Computed values

r2SCAN+rVV10 predicts that LaSH [No. 129] has a ΘD (elastic) of 366.3 K.
PET-OMAD-S (machine-learned potential) gives In4Al2As5Sb [Cm] a ΘD (elastic) of 250.2 K.
GGA-PBEsol predicts that wurtzite GaAs [P63mc] has a ΘD (elastic) of 331.1 K. Experiment gives GaAs (zincblende, F-43m) a Debye temperature of 344 K (300 K).
GGA-PBEsol gives BaZrO3 [Cmmm] (on the lattice of PbZrO3) a ΘD (elastic) of 539.9 K. In experiments on unstrained BaZrO3 (Pm-3m), the Debye temperature is 544 K (from elastic constants, ultrasonic pulse echo).
GGA-PBE gives TiPtAl2 [No. 225] (fixed TiNiAl2 cell) a ΘD (elastic) of 408.3 K.
PET-OMAD-S (machine-learned potential) predicts that PdSi [No. 221] has a ΘD (elastic) of 209.2 K.
GFN1-xTB (tight binding) gives Al2PAs [Pmn21] a ΘD (elastic) of 393.1 K.
GGA-PBEsol gives NaMgBO3 [No. 15] a ΘD (elastic) of 525.8 K.
GGA-PBE gives Cd2HgS3 [No. 44] a ΘD (elastic) of 197.1 K.
LDA predicts that orthorhombic FeSe2 has a ΘD (elastic) of 498.8 K. Measurements on FeSe2 (Pnnm) find a Debye temperature of 366 K (calorimetric, low-temperature limit).
r²SCAN gives V2SiC [No. 123] a ΘD (elastic) of 646.8 K.
GFN1-xTB (tight binding) gives In6GaAlN8 [Pm] a ΘD (elastic) of 306.8 K.
GGA-PBEsol gives orthorhombic InS (relaxed from the Pnnm structure) a ΘD (elastic) of 229.2 K.
GGA-PBEsol predicts that HgPbSe2 [No. 123] has a ΘD (elastic) of 174.2 K.
r²SCAN predicts that ScInGa2O6 [No. 164] has a ΘD (elastic) of 575.2 K.
GGA-PBE predicts that L12 Pt3Fe [Pm-3m] (remark: not the ground state) has a ΘD (elastic) of 289.0 K.
GGA-PBEsol predicts that Cu2InScO4 [P2/m] has a ΘD (elastic) of 376.8 K.
GGA-PBE predicts that delta-TaN [No. 225] has a ΘD (elastic) of 418.1 K.
MACE-MPA-0 (machine-learned potential) gives Sn3Ge4Si3 [No. 8] a ΘD (elastic) of 267.2 K.
r²SCAN gives LiLaCdSb2 [No. 47] a ΘD (elastic) of 219.0 K.
PET-OMAD-S (machine-learned potential) predicts that Al6P2AsSb3 [No. 25] has a ΘD (elastic) of 334.2 K.
GGA-PBE gives LaInSeTe [No. 160] a ΘD (elastic) of 181.3 K.
PET-OMAD-S (machine-learned potential) gives Ge3Si7 [No. 160] a ΘD (elastic) of 451.1 K.
GGA-PBE gives W2CrO9 [No. 65] a ΘD (elastic) of 604.1 K.
r²SCAN gives BC8 Si (remark: doubtful) a ΘD (elastic) of 682.2 K. In the lab, it shows a Debye temperature of 517 K (polycrystal, calorimetric, low-temperature heat capacity).
SevenNet-l3i5+D3(BJ) (machine-learned potential) predicts that SnGeSi4N8 [No. 6] has a ΘD (elastic) of 620.3 K.
GGA-PBEsol predicts that 2H-AlP has a ΘD (elastic) of 526.5 K. Experiment gives AlP (F-43m) a Debye temperature of 687 K (300 K).
MACE-MPA-0 (machine-learned potential) gives GeSi5C5Sn [No. 8] a ΘD (elastic) of 604.9 K.
r²SCAN predicts that Ti [P6/mmm] has a ΘD (elastic) of 502.3 K. When Ti (α, P63/mmc) is measured, the Debye temperature is 420 K (calorimetric).
GGA-PBE gives B2 TiRu a ΘD (elastic) of 486.9 K.
LDA gives MnNi2 [No. 164] a ΘD (elastic) of 553.2 K.
GGA-PBEsol gives CaSnS2 [No. 65] a ΘD (elastic) of 334.6 K.